Simulation summary

PBE predicts that CrS2 in Pnnm has an enthalpy of formation of -0.6 eV per atom. r²SCAN+rVV10 predicts that Li4Ag2In in C2/m has a ρ_calc of 5.00 g/cm³, an E_compound − E_competing phases of 27 meV/atom, a cohesive energy per atom of 2.41 eV per atom and a N(E_F) of 0.35 per eV per atom. r2SCAN gives BaCa(SO4)2 in P-3m1 an enthalpy of formation of -2.4 eV per atom. r2SCAN gives Y3Au7In2 in Immm a compression modulus of 104 GPa. PBEsol predicts that Sc3Cu4Si4 in Immm has a ρ_calc of 5.18 g/cm³ and a N(E_F) of 0.21 per eV per atom. HSEsol predicts that MgAl2Se4 in P-3m1 has a calculated energy band gap of 0.2 eV. r2SCAN predicts that Ag3Sb in Pmmn has an enthalpy of formation of 0.0 eV per atom. When it is measured, the formation enthalpy is -0.5199 kJ/mol (powder). DD-RSH-CAM with spin-orbit coupling predicts that Ba2NCl in R-3m has a calculated DD-RSH-CAM direct–fundamental gap difference E_g,dir − E_g of 0.00 eV.